Calculated properties

At the HSE03 level, Cu2Pt3 (space group P-3m1) shows a theoretical E_g of 0.0 eV. According to r²SCAN, the Sr-Li-Pt-Pb compound SrLi₂PtPb (space group I4mm, #107) has a theoretical E_g of 0.0 eV. At the r²SCAN level, hafnium aluminum boride (Hf₃Al₂B₄) (space group R32, #155) (+1.6% uniaxial strain along [1-100], other dimensions held) shows a mean NN distance of 2.111 angstrom, a minimum distance from B to its nearest neighbors of 1.789 angstrom and a longest B bond length in the first coordination shell of 1.799 angstrom. According to r²SCAN, rubidium beryllium chloride (RbBeCl₃) (space group Cmc2₁, #36) (+1.6% uniaxial strain along [001]) (remark: doubtful: two programs disagree under PBEsol) has a lattice parameter b of 13.49 angstrom. According to optB88-vdW, magnesium cadmium molybdenum nitride (MgCdMo₂N₄) (space group P3̄m1, #164) (remark: doubtful: it includes the strain energy of another functional's geometry) has a formation enthalpy of -0.8 eV/atom. At the HSE level, Ag₂Au₃PtPd₄La₂ (space group Pm, #6) shows a volume of 19 Å³/atom. According to r²SCAN, the La-Ni-Cu compound LaNiCu₂ (space group R3̄m, #166) has an electronic density of states near the Fermi level (within about 0.2 eV) of 0.815 states/eV per atom, an avg. Fermi velocity v_F of 2.990 10⁵ m/s, a direction-averaged ω_p of 4.065 eV, a basal-plane Drude plasma energy ħω_p of 4.482 eV, a c-axis Drude plasma frequency of 3.065 eV and a direction-averaged resistivity scaling figure of merit (ρ_0λ) of 11.24 10⁻¹⁶ Ω m². According to GGA-PBEsol, beryllium cadmium zinc selenide (Be₃CdZn₂Se₆) (space group P3m1, #156) (remark: without LO-TO splitting) has a highest optical phonon frequency at Γ of 544 1/cm. According to PET-OMat-S (machine-learned potential), the Ta-Nb-Mo compound Ta₄NbMo₂ (space group Cmmm, #65) has a K_0 of 205 GPa. At the GGA-PBEsol level, PbB₂SnO₆ (space group R3̄, #148) (+1% uniaxial strain along [0001]) shows a minimum optical phonon frequency ω_min at the Γ point (imaginary modes negative) of 82.41 1/cm, a relative permittivity ε_r (electronic contribution, averaged over directions) of 4.035, a directionally averaged long-wavelength refractive index of 2.009 and an extraordinary minus ordinary refractive index of -0.097. According to HSE03, antiperovskite Mn₄N (space group Pm3̄m, #221) (at 12 GPa) has a net spin moment of 3.0 μ_B/atom. Measurements on Mn4N (Pm-3m) at ambient pressure find a saturation moment per atom of 0.2 μB (0 K). According to r²SCAN+D3(BJ), GaAlInB2N5 (space group Cm) has a CBM effective mass of 0.37 m_0. According to r²SCAN, the Ru-Ga compound RuGa₂ (space group Fddd, #70) (at 6 GPa) has a lattice parameter a of 4.677 angstrom, a lattice parameter b of 8.079 angstrom, a cell parameter along the c axis of 8.625 angstrom, a D_calc of 9.804 g/cc, a mean NN distance of 2.539 angstrom and a minimum distance from Ru to its nearest neighbors of 2.539 angstrom. Experiment gives RuGa2 (orthorhombic TiSi2 type, Fddd) a = 8.19, c = 8.712 Å (ceramic, powder XRD, on the paper's own axes). According to MACE-MPA-0 (machine-learned potential), SrNi2Si2 (space group I4/mmm) (-1.2% biaxial strain in the (001) plane) has a minimum optical phonon frequency ω_min at the Γ point (imaginary modes negative) of 104.6 1/cm. According to r²SCAN, lithium cobalt silicide (LiCo₂Si) (space group Fm3̄m, #225) has an electronic density of states near the Fermi level (within about 0.2 eV) of 0.388 states/eV per atom and an avg. Fermi velocity v_F of 5.390 10⁵ m/s. According to r²SCAN, CaRbH₂F (space group P4/mmm, #123) (+1.6% uniaxial strain along [100]) (remark: without LO-TO splitting) has a highest optical phonon frequency at Γ of 1155 1/cm. At the GGA-PBEsol level, ZnCd₃Se₂Te₂ (space group Amm2, #38) shows a minimum optical phonon frequency ω_min at the Γ point (imaginary modes negative) of 29.89 1/cm. At the r²SCAN0+SOC level, sodium indium hafnium fluoride (NaInHfF₆) (space group P312, #149) shows a theoretical minimum direct band gap of 6.181 eV. According to AM05, CuInSO (space group C2/m) has a volume of 18 Å³/atom. At the PET-MAD-S 1.6 (machine-learned potential) level, Zn₂SeTe (space group P3m1, #156) (remark: without LO-TO splitting) shows a highest optical phonon frequency at Γ of 234 1/cm. According to r²SCAN, L21 GaCo₂Ti (+3% biaxial strain in the (001) plane) has a minimum optical phonon frequency ω_min at the Γ point (imaginary modes negative) of 202.1 1/cm. At the r²SCAN level, Hg₃CdSSe₃ (space group Pm, #6) shows a formation enthalpy of -0.4 eV/atom. According to HSE, Be2ZnHgS4 (space group P-42m) (-1% biaxial strain in the (001) plane) has a volume of 18 Å³/atom. According to GGA-PBEsol, Ru4NiPdAl4 (space group Amm2) (-1.5% uniaxial strain along [001], other dimensions held) has a mean NN distance of 2.531 angstrom, a minimum distance from Al to its nearest neighbors of 2.507 angstrom and a longest Al bond length in the first coordination shell of 2.554 angstrom. At the HSE level, scandium oxide (ScO₂) (space group C2/m, #12) (-1.5% uniaxial strain along [100]) shows a theoretical E_g of 5.2 eV. At the HISS level, the Ca-Ag-La compound CaAg₂La (space group Fm3̄m, #225) (on the lattice of CaMg2La) shows an electronic density of states near the Fermi level (within about 0.2 eV) of 0.841 states/eV per atom and an avg. Fermi velocity v_F of 4.931 10⁵ m/s. At the HISS level, the Ta-Ni compound TaNi (space group P4/mmm, #123) shows a K_0 of 229 GPa. According to BLYP, cadmium scandium nitride (CdSc₃N) (space group Pm3̄m, #221) has a volume of 18 Å³/atom. At the GGA-PBEsol level, K2ThCl4IBr (space group Cm) (remark: doubtful) shows a CBM effective mass of 6.59 m_0. At the TASK level, Al₂Ga₄Sb₃As₃ (space group P4̄m2, #115) shows a directional harmonic mean hole mass ⟨1/m_h*⟩⁻¹ of 0.158 m_0. According to MACE-MPA-0 (machine-learned potential), hafnium indium nitride (Hf₂InN) (space group R3̄m, #166) has a Voigt–Reuss–Hill shear modulus of 64.52 GPa, a Hill Young's modulus E_H of 167.7 GPa, an elastic constant C11 of 225.5 GPa, an elastic constant C12 of 75.45 GPa, an elastic constant C13 of 103.1 GPa and an elastic constant C33 of 246.4 GPa. At the vdW-DF-C09 level, Hg₆SSe₄Te (space group P3m1, #156) shows a formation enthalpy of -0.2 eV/atom.